First-principles data

At the BEEF-vdW level, Zn2Pt2YSr [No. 164] shows a bulk elastic modulus of 64 GPa. At the HISS level, MnNi5 [Cmmm] (+1.12% shear strain between [100] and [010]) shows a density of electronic states g(E) within roughly 0.2 eV on either side of the Fermi level of 0.250 states/eV per atom, a spin polarisation in the vicinity of the Fermi level of -10.40 % and a largest local magnetic moment (spin contribution) of 4.309 μ_B. At the PBEsol level, CsKScInCl6 [R3] shows a polycrystalline shear modulus in the Voigt-Reuss-Hill approximation of 4.95 GPa, a polycrystalline Young's modulus (Hill) of 13.62 GPa, a highest Γ-point phonon frequency of the simulation cell of 272.9 cm^-1, an energy of mixing ΔE_mix (reference states: Cs2ScInCl6 and K2ScInCl6, both in space group R-3) of 4.468 meV atom⁻¹, a Poisson's ratio (Hill) of 0.375 and a v_L (polycrystal) of 2.913 km/s. At the SevenNet-0 (machine-learned potential) level, ZnNaCsS2 [No. 15] (remark: doubtful: the cell is unstable against strain in DFT) shows a polycrystalline shear modulus in the Voigt-Reuss-Hill approximation of 9.46 GPa, a polycrystalline Young's modulus (Hill) of 25.64 GPa, a Poisson's ratio (Hill) of 0.355, a v_L (polycrystal) of 3.471 km/s, a transverse elastic wave velocity in the polycrystal of 1.645 km/s and a Θ_D (elastic) of 183.4 K. According to LDA, Ni4N [Pm-3m] (+2.4% biaxial strain in the (001) plane) has a density of electronic states g(E) within roughly 0.2 eV on either side of the Fermi level of 1.696 states/eV per atom, a spin polarisation in the vicinity of the Fermi level of -50.61 % and a largest local magnetic moment (spin contribution) of 0.634 μ_B. At the HSE06 level, NbZrSb [No. 139] shows a bulk elastic modulus of 142 GPa. According to PBEsol, SrTl2P2 [C2/m] (remark: doubtful: it relaxed to a cell whose proportions differ from the given one's by over 8%) has a volume of 27 Å³ per atom. According to PBEsol, Co3Y2Ge [No. 166] has a volume of 15 Å³ per atom. At the r2SCAN level, K2Cd2F4BrCl [I4mm] shows a lowest Γ-point phonon frequency excluding acoustic modes (imaginary reported as negative) of 60.26 cm^-1, an average electronic part of the relative permittivity of 2.457, a directionally averaged long-wavelength refractive index of 1.567 and an extraordinary minus ordinary refractive index of 0.076. According to r2SCAN, IrNaK2H6 [No. 225] (remark: without LO-TO splitting) has a top zone-centre optical mode of 2039 cm^-1. According to PET-OMAD-S (machine-learned potential), SnZnTi6 [No. 200] has a lowest Γ-point phonon frequency excluding acoustic modes (imaginary reported as negative) of 115.0 cm^-1. According to HISS, WB [No. 141] (using the VB cell parameters) has a computed band gap of 0.0 eV. When unstrained WB (I41/amd) is measured, the band gap is 0 eV (a metal, no gap).